Simulation summary

According to r2SCAN, B substituting for Si (site 2 of 5) in SnSi5C6 (Cm) (1 in 15) has a lattice constant a of 11.68 angstrom, a unit-cell parameter b of 3.117 angstrom, a c of 7.543 angstrom, a mean distance between the dopant and its 4 nearest neighbours of 1.802 angstrom and a change in average atomic volume of -1.623 %.

At the PBEsol level, the (001) surface plane of Au₂Ni (C2/m, No. 12) (20.1 Å film) shows a density of states within about 0.2 eV of the Fermi energy of 0.875 states/eV per atom, a spin polarization near EF of -42.87 % and a maximum site-projected spin moment of 0.350 μB.

According to r2SCAN, a Ni substitutional on Co in cubic Laves phase Co₂Yb (1 in 16) (remark: doubtful: it includes the strain energy of another functional's geometry) has a ΔE_sub of -0.40 eV.

According to HSEsol, Ca₃Pt₄Y (I4/mmm, No. 139) has a density of states within about 0.4 eV of the Fermi energy of 0.262 states/eV per atom.

According to PBEsol, a neutral O interstitial in Sc3SiC (Pm-3m) (40-atom cell) (remark: doubtful: the cells may differ in a second way, such as a distortion that only some of them made, so their differences needn't come from the stated change) has a density of states within about 0.4 eV of the Fermi energy of 0.470 states/eV per atom.

At the r2SCAN level, Cl₆Cs₂KRh (Fm-3m, No. 225) shows a hole effective mass (harmonic mean over directions) of 3.990 m_0.

According to GAM, AlAs₂In₃NP (Pmm2, No. 25) has an alloy formation enthalpy from the Pmm2 parent compounds In₄NPAs₂ and Al₄NPAs₂ of 18.32 meV/atom.

According to r2SCAN, FeSi2 (P42/mnm) has a lattice constant a of 5.587 angstrom, a c of 2.788 angstrom, a density of 4.274 g/cm3, a ⟨dNN⟩ of 2.212 angstrom and an average distance from Si to its 3 nearest neighbors of 2.223 angstrom. Measurements on FeSi2 (Cmce) find a density of 4.75 g/cm³ (pycnometry).

At the PBEsol level, a N substitutional on O in Ag₅O₆Pb₂ (P-31m, No. 162) (1 in 12) shows a density of states within about 0.4 eV of the Fermi energy of 0.095 states/eV per atom.

According to r²SCAN+rVV10, Al₁₁O₁₈Rh (P1, No. 1) (middle pair) (remark: doubtful: the cells may differ in a second way, such as a distortion that only some of them made, so their differences needn't come from the stated change) has a pair association energy (negative favors association) of 1.671 eV.

At the optB88-vdW level, a Te substitutional on Mg in chalcopyrite magnesium silicon arsenide (I-42d, No. 122) (1 in 10) shows a calculated width of the largest electronic gap close to EF of 1.016 eV and a calculated energy gap between occupied and unoccupied states of 1.016 eV. In experiments on undoped MgSiAs2 (I-42d), the optical gap is 1.83 eV (at an unstated temperature).

At the r2SCAN level, La₅NO₂S₃Se (Cm, No. 8) shows a hole effective mass (harmonic mean over directions) of 1.984 m_0 and an alloy formation enthalpy from the C2/m parent compounds La₅NO₂S₄ and La₅NO₂Se₄ of 6.523 meV/atom.